PBEsol predicts that NiTi (P21/m) has a lattice constant a of 2.883 angstrom, a b of 3.969 angstrom, a cell length c of 4.858 angstrom, a mass per unit volume of 6.659 g cm⁻³, an average distance from each atom to its closest neighbor of 2.511 angstrom and a β (conventional cell) of 107.1 degrees. In the lab, it shows a = 2.88, b = 4.115, c = 4.654 Å (B19' monoclinic martensite, 100 K, synchrotron powder XRD, on the paper's own axes) and a density of 6.45 g/cm³ (low-temperature phase, Nitinol, near-equiatomic).

r2SCAN gives Ti3Cr2N5 (Immm) a lattice constant a of 2.983 angstrom, a b of 4.212 angstrom, a cell length c of 14.83 angstrom, a mass per unit volume of 5.660 g cm⁻³, an average distance from each atom to its closest neighbor of 2.082 angstrom and a shortest nearest-neighbor distance of 2.076 angstrom.

PBEsol gives a (100) slab of CaPdAgSi2 (roughly 10 angstroms thick) a lattice constant a of 4.210 angstrom, a b of 10.01 angstrom, an average distance from each atom to its closest neighbor of 2.541 angstrom and an out-of-plane distance between the outermost atoms of 8.892 angstrom.

r2SCAN predicts that In3GaAl2N6 (C2) has a lattice constant a of 10.41 angstrom, a b of 4.692 angstrom and a cell length c of 6.680 angstrom.

r2SCAN predicts that As substituting for O (next to 1 Sn) in Ruddlesden-Popper Ba2SnO4 (I4/mmm) (1 in 20) has a lattice constant a of 4.197 angstrom, a cell length c of 13.65 angstrom, a mean nearest-neighbor distance dNN of the dopant site of 2.530 angstrom and a relative change in volume per atom of 4.490 %.

r2SCAN gives Sb substituting for Se (next to 3 Mg and 1 Zn) in Mg2CdZn2Se5 (Imm2) (5% Sb) a lattice constant a of 4.111 angstrom, a b of 20.87 angstrom, a cell length c of 5.978 angstrom, an average nearest-neighbor distance at the 4-coordinate dopant site of 2.734 angstrom and a relative change in volume per atom of 1.428 %.

r2SCAN gives the point defect W_{Ge} (site 1 of 2) in GeSe2 (germanium diselenide) (Fdd2) (1 in every 12 substituted) a lattice constant a of 12.42 angstrom, a b of 24.00 angstrom, an average nearest-neighbor distance at the 4-coordinate dopant site of 2.372 angstrom and a relative change in volume per atom of 0.708 %.

r2SCAN+rVV10 predicts that Mo4S3Te5 (P1) has a lattice constant a of 3.400 angstrom, a b of 5.882 angstrom and a cell length c of 14.11 angstrom.

r2SCAN predicts that the point defect Zn_{Ga} (site 3 of 4) in In3Ga4PAs6 (Cm) (1 in every 12 substituted) has a lattice constant a of 7.122 angstrom, a b of 4.111 angstrom, a cell length c of 23.77 angstrom, an average nearest-neighbor distance at the 4-coordinate dopant site of 2.474 angstrom and a relative change in volume per atom of -0.279 %.

r2SCAN gives Si7Ge4Sn3 (Cm) a lattice constant a of 17.73 angstrom, a b of 4.061 angstrom and a cell length c of 9.946 angstrom.

r2SCAN predicts that MgZn3Se2Te2 (P3m1) has a lattice constant a of 8.413 angstrom and a cell length c of 13.97 angstrom.

HSE06 predicts that wurtzite zinc selenide has a lattice constant a of 4.027 angstrom and a cell length c of 6.604 angstrom. In the lab, ZnSe (P63mc) shows a = 4 Å (wurtzite, metastable phase).